crystal  space group  case  functional  remark  average volume per atom [Å³/atom]  experiment
NaHTe  P4/nmm, #129  -  BEEF-vdW  doubtful: it relaxed to a cell whose proportions differ from the given one's by over 8%  30.5  -
auric chloride (AuCl₃)  P2₁/c, #14  at 1 GPa  r2SCAN+D3(BJ)  -  24.3  AuCl3 (P21/c) at ambient pressure: volume 26.81 Å³/atom (diffraction)
intermetallic Mo₅Fe₃  Cmmm, #65  -  DFT-PBEsol  -  13.7  -
ordered Zr₀.₇₅Ti₀.₂₅Se₂  Cmmm, #65  -  DFT-HSE06  -  25.5  -
MoReS₂Te₂  Imm2, #44  -  SevenNet-0 (machine-learned potential)  -  23.0  -
MoZrSeTe₃  P3m1, #156  -  rVV10  -  27.7  -
cesium uranium copper selenide (CsUCuSe₃)  Cmcm, #63  -  DFT (LDA)  -  26.7  volume 29.22 Å³/atom (153 K, diffraction)
intermetallic Rh₃Sn₄  R3̄m, #166  -  SevenNet-l3i5 (machine-learned potential)  -  20.0  -